When Bi(HCO$_{2}$)$_{3}$ (space group R3m) is calculated with DFT (r2SCAN), the total magnetic moment per atom is 0.00 μ_B/atom.
When Nd$_{3}$AlN (space group Pm$\bar{3}$m) is calculated with r²SCAN+rVV10, the crystallographic density D$_{x}$ is 6.38 g/cm^3, the formation energy ΔE$_{cp}$ relative to the most competing phases is -59 meV/atom and the electronic density of states at the Fermi level N(E$_{F}$) is 0.36 per eV per atom.
We ran DFT (r2SCAN) on CoBeSi (space group P4/nmm) and found that its crystallographic density D$_{x}$ is 4.85 g/cm^3, its cohesion energy is 4.60 eV atom⁻¹ and its electronic density of states at the Fermi level N(E$_{F}$) is 0.309 per eV per atom.
We ran r²SCAN+rVV10 with independent particles and G0W0's gap, at long wavelengths on Cs$_{2}$Sn$_{2}$S$_{5}$ (space group P$\bar{4}$3m) (gap: G0W0, wavelength: 589, thickness: 500) and found that its static refractive index in the independent-particle approximation is 1.87 and its zero-frequency birefringence at the independent-particle level is 0.000.
When chalcopyrite AgAlS2 (space group I-42d) is calculated with HSE06+D3, the average volume per atom is 20.5 Å3/atom. When it is measured, the volume is 20.80 Å³/atom (diffraction).
We ran r²SCAN+D4 on Cd(OH)$_{2}$ (space group Cm) and found that its crystallographic density D$_{x}$ is 4.93 g/cm^3 and its formation energy ΔE$_{cp}$ relative to the most competing phases is -27 meV/atom. When Cd(OH)2 (Cm) is measured, the density is 4.81 g/cm³ (γ, monoclinic Im, powder, directly measured density, not X-ray).
We ran r²SCAN, at 0 K, by one route on TlNbSeBr$_{4}$ (space group C2) and found that its spontaneous electric polarisation (P$_{s}$) is 38.5 μC/cm².
We ran DFT (r2SCAN) on LuScS$_{2}$ (space group R$\bar{3}$m) and found that its ρ$_{ph}$(300 K) along the best-conducting direction (r2SCAN) is 35.08 μΩ·cm, its r2SCAN electrical resistivity anisotropy ratio (max/min) is 1.05, its Ziman resistivity ρ$_{e}$-ph at T = 77 K (r²SCAN) is 6.88 μΩ·cm, its r2SCAN relative temperature coefficient of the electron-phonon resistivity, d(ln ρ)/dT, at 300 K is 0.35 % per K, its Drude mean free time of electrons at 300 K from the r2SCAN functional is 3.2 fs and its plasma energy ħω_p (r2SCAN) is 6.54 eV.
We ran hybrid DFT (HSE06) on MgGeN$_{2}$ (space group Pmc2$_{1}$) and found that its total magnetic moment per atom is 0.00 μ_B/atom.
When SrN$_{2}$ (space group I4/mmm) is calculated with DFT (r2SCAN), the total magnetic moment per atom is 0.00 μ_B/atom.
We ran r²SCAN+rVV10 on Na2TaNbO6 (space group R3) and found that its heat of formation is -2.85 eV atom⁻¹.
When NaLi$_{2}$F$_{3}$ (space group P$\bar{6}$2m) is calculated with r²SCAN+rVV10 (remark: without LO-TO splitting), the highest-frequency Γ mode without LO–TO splitting is 634 cm^-1.
When K$_{2}$YbH$_{2}$F$_{2}$ (space group I4/mmm) is calculated with r²SCAN+rVV10, the total magnetic moment per atom is 0.00 μ_B/atom.
We ran hybrid DFT (HSE06) on RhReAs$_{2}$Te$_{2}$ (space group P2$_{1}$) and found that its calculated VBM–CBM gap is 0.83 eV.
When Zn$_{2}$GeSiAs$_{4}$ (space group I$\bar{4}$) is calculated with r²SCAN+rVV10, the m$_{h}$* along the heaviest direction is 0.37 mₑ, the energy separation between the highest and second-highest valence bands at the VBM k-point is 0.08 eV, the smallest splitting between the lowest and next conduction bands near the conduction band minimum is 0.56 eV and the minimum splitting between the top two valence bands near the VBM is 0.01 eV.
We ran r²SCAN+rVV10 on In2PSBr (space group P3m1) and found that its heat of formation is -0.60 eV atom⁻¹.
When KTaO$_{3}$ (space group Pm$\bar{3}$m) is calculated with r²SCAN, averaged at 300 K, the ⟨m$_{h}$*⟩ is 2.02 mₑ.
We ran r²SCAN+rVV10 on Cs2RbKI4 (space group R-3m) and found that its average volume per atom is 50.9 Å3/atom.
When BaCd2 (space group Imma) is calculated with DFT (r2SCAN), the crystallographic density D$_{x}$ is 6.30 g/cm^3, the formation energy ΔE$_{cp}$ relative to the most competing phases is -43 meV/atom, the cohesion energy is 1.77 eV atom⁻¹ and the electronic density of states at the Fermi level N(E$_{F}$) is 0.58 per eV per atom.
We ran DFT (r2SCAN) on CsLi$_{2}$Re$_{3}$O$_{12}$ (space group R$\bar{3}$c) and found that its optical permittivity ε$_{opt}$ is 2.49, its wavenumber of the lowest optical phonon at the Γ point is -37 cm^-1 and its highest Γ-point phonon frequency including LO–TO splitting is 1016 cm^-1.
When NaBi(CO3)2 (space group R-3) is calculated with DD-r²SCANH with spin-orbit coupling, the calculated VBM–CBM gap is 5.77 eV.
We ran hybrid DFT (HSE06) on Rb$_{3}$Ta$_{3}$O$_{6}$(BO$_{3}$)$_{2}$ (space group P$\bar{6}$2m) and found that its calculated direct gap E$_{g}$^dir is 4.37 eV and its calculated fundamental gap including spin–orbit effects is 4.14 eV.
We ran DFT (r2SCAN) on DyHgSn (space group P6$_{3}$/mmc) (remark: 4f levels left out) and found that its calculated VBM–CBM gap is 0.00 eV.
When ullmannite (NiSbS) is calculated with DFT (r2SCAN), the heat of formation is -0.35 eV atom⁻¹.